Simulation summary

Task: estimate the r2SCAN result for CaPbTi2O6 [P4mm].
Answer: calculated Eg (direct) 3.24 eV

Task: estimate the HSE06 result for Ba2AgReO6 [R-3].
Answer: calculated Eg (direct) 2.67 eV

Q: What does HSE06 give for Li2Y2CdTe5 [P3m1]?
A: The calculated Eg (direct) is 2.52 eV.

Q: What does HSE06 give for Tl3TmTe6 [Cm] (remark: 4f levels left out)?
A: The calculated Eg (direct) is 0.41 eV.

Q: What does HSE06 give for HfSiP2N6 [C2/c]?
A: The calculated Eg (direct) is 4.20 eV.

Task: estimate the HSEsol result for K2PdCl4 [P4/mmm].
Answer: calculated Eg (direct) 3.22 eV, theoretical density 2.70 g/cm^3 and energy relative to competing phases -62 meV per atom
In the lab, K2PdCl4 (P4/mmm) shows an optical gap of 1.83 eV (single crystal, 8 K, optical absorption) and a density of 2.67 g/cm³ (flotation).

Q: What does HSE06 give for LuHfTaO6 [Imm2]?
A: The calculated Eg (direct) is 4.13 eV.

Q: What does HSE06 give for RbNa2BO3 [Pmmn]?
A: The calculated Eg (direct) is 4.62 eV.

Task: estimate the HSE06 result for Th3Pt3As4 [I-43d].
Answer: calculated Eg (direct) 1.57 eV

Task: estimate the HSE06 result for Ce2Lu2O7 [P-4m2].
Answer: calculated Eg (direct) 3.47 eV

Task: estimate the HSE06 result for Li2CaTiO4 [I-42m].
Answer: calculated Eg (direct) 6.40 eV, theoretical density 3.07 g/cm^3 and energy relative to competing phases 15 meV per atom

Q: What does HSE06 give for RbI2Cl [P4/mmm]?
A: The calculated Eg (direct) is 2.05 eV.

Q: What does HSE06 give for GeNCl [P3m1]?
A: The calculated Eg (direct) is 1.86 eV.

Q: What does HSE06 give for KSe [P-62m]?
A: The calculated Eg (direct) is 2.22 eV.

Q: What does HSE06 give for Cd2P3I [C2/c]?
A: The calculated Eg (direct) is 2.32 eV.
In experiments on Cd2P3I (Cc), the band gap is 1.83 eV.

Task: estimate the HSE06 result for PbPdF6 [R-3m].
Answer: calculated Eg (direct) 4.02 eV and theoretical density 6.46 g/cm^3